First-principles data

Formula; Symmetry; Case; Functional; Result; expt.
(NO2)BiF6; #65; -; r2SCAN+rVV10; net magnetization 0.00 μ_B/atom; -
manganese oxyhydroxide (MnO(OH)); #8; -; DFT (PBEsol); net magnetization 0.00 μ_B/atom; -
BaSiB2O6; #1; -; DFT (r2SCAN); enthalpy of formation -2.92 eV per atom; -
W2Be10C7; #160; -; DFT (r2SCAN); net magnetization 0.00 μ_B/atom; -
Co3FeO4; #23; -; r2SCAN+U; "largest local moment 3.28 μ_B; saturation magnetisation μ_0M_s 0.00 T; lowest energy among non-FM spin configurations, referenced to FM -100 meV per magnetic atom"; -
Ra2TiTcO6; #38; -; DFT (r2SCAN); mean atomic volume 13.7 Å³ per atom; -
KAgH2; I-42d; -; hybrid DFT (HSE06); "computed direct band gap 3.93 eV; mass per unit volume 3.78 g/cm^3"; -
BaSrScZr2N5; #44; -; DFT (r2SCAN); net magnetization 0.00 μ_B/atom; -
CdMn3O4; #166; start: r²SCAN; G₀W₀@r2SCAN; "QP gap Eg from r2SCAN-based G0W0 1.50 eV; spin-conserving Eg^dir (G0W0/r²SCAN) 1.50 eV; spin splitting of the conduction band edge (r2SCAN+G0W0) 0.00 eV; quasiparticle spin splitting of the VB edge in r²SCAN-based G_0W_0 0.00 eV"; -
In3SbAs2; #44; -; DFT (r2SCAN); computed Eg 0.00 eV; -
Ni8Zn2Ga3Ge3; #146; -; DFT (PBE); computed Eg 0.00 eV; -
Ti6IrCu; Pm-3; -; DFT (r2SCAN); "mass per unit volume 7.24 g/cm^3; E_compound − E_competing phases 25 meV atom⁻¹; energy of cohesion 5.22 eV per atom; DOS at the Fermi level 0.87 per eV per atom"; -
Gd2NiPt; Amm2; -; DFT (r2SCAN); enthalpy of formation -0.80 eV per atom; -
Na3BiO4; #31; -; DFT (r2SCAN); mean atomic volume 16.7 Å³ per atom; Na3BiO4 (P2/c): volume 13.08 Å³/atom (diffraction)
half-Heusler LiCdSb; -; -; r2SCAN+rVV10; "modulus of rigidity (G) 18 GPa; E-modulus 49 GPa"; -
CoFeF6; #12; -; r2SCAN+U; net magnetization 0.00 μ_B/atom; -